Calculated properties

- rhombohedral perovskite CsGeBr$_3$, (0001) in-plane biaxial strain of +1%: DFT (PBE) lattice constant a 8.126 Å, lattice constant c 10.27 Å, density 3.776 g/cm³, mean distance to the nearest neighbour 2.866 Å, shortest distance from Ge to its first shell of neighbours 2.566 Å, longest distance from Ge to its first shell of neighbours 2.566 Å; vs lab value: unstrained CsGeBr3 (R3m): a = 7.905, c = 9.976 Å (powder X-ray diffraction)
- 1T-VTe$_2$: PBE+D3(BJ) density of states within about 0.2 eV of the Fermi level 0.672 states/eV per atom, mean Fermi velocity 3.205 10⁵ m/s, spin polarisation near the Fermi level 3.34 %, largest spin moment on one atom 0.759 μB
- ordered In$_{0.5}$Ga$_{0.5}$Se in P$\bar{3}$m1, (0001) in-plane biaxial strain of +1.2%: PBE+D3(BJ) energy relative to the unstrained cell 1.975 meV/atom, mean in-plane stress, positive in tension 1.021 GPa
- CuAl2O4 in Fd-3m, on the lattice of CuGa2O4: DFT (LDA) magnetic moment 0.14 μB per atom
- Au4CuAgSn6 in P3m1, +0.5% uniaxial strain along [0001]: PET-MAD-S 1.6 (machine-learned potential) volume 22.3 Å³ per atom
- Pd$_6$Ge$_2$Si in P$\bar{6}$: DFT (PBE) density of states within about 0.2 eV of the Fermi level 0.225 states/eV per atom
- AlGaO$_3$ in Cm, (010) in-plane biaxial strain of -1%: DFT (PBE) lattice constant a 12.06 Å, lattice constant b 3.028 Å, lattice constant c 5.735 Å, density 4.727 g/cm³, mean distance to the nearest neighbour 1.834 Å, shortest distance from O to its first shell of neighbours 1.781 Å
- GeZr$_3$O$_8$ in C222: DFT (PBE) volume 13.6 Å³ per atom; vs lab value: GeZr3O8 (I-42m): volume 10.91 Å³/atom (diffraction)
- SnSi$_2$Ge$_3$ in P3m1, (0001) in-plane biaxial strain of +2%: GFN1-xTB (tight binding) volume 25.3 Å³ per atom
- half-Heusler PdScSb, (110) in-plane biaxial strain of +1.5%: SevenNet-l3i5+D3(BJ) (machine-learned potential) lowest optical phonon at the zone centre (negative if imaginary) 164.8 cm⁻¹
- MoSnSe$_3$Te in P3m1: rev-vdW-DF2 volume 24.6 Å³ per atom
- Ga$_6$P$_5$As in C222: DFT (PBEsol) density 4.380 g/cm³, mean distance to the nearest neighbour 2.361 Å, lattice constant a 5.472 Å, lattice constant b 16.41 Å, lattice constant c 5.473 Å, mean distance from the Ga site to its 4 nearest neighbours 2.369 Å
- ZrAlCN in P4/mmm, (001) in-plane biaxial strain of -0.75%: DFT (PBE) (remark: without LO-TO splitting) highest zone-center phonon 583 cm⁻¹
- ZrTaNbN3 in C2/c: PET-MAD-S 1.6 (machine-learned potential) highest zone-centre vibration of the computed cell 558.6 cm⁻¹
- Y$_2$Ti$_4$O$_9$ in R3: DFT (PBEsol) volume 10.8 Å³ per atom
- Bi$_4$O$_4$TeSe in Cmmm, under uniaxial strain of +2% in the [010] direction: DFT (PBE) calculated band gap 0.15 eV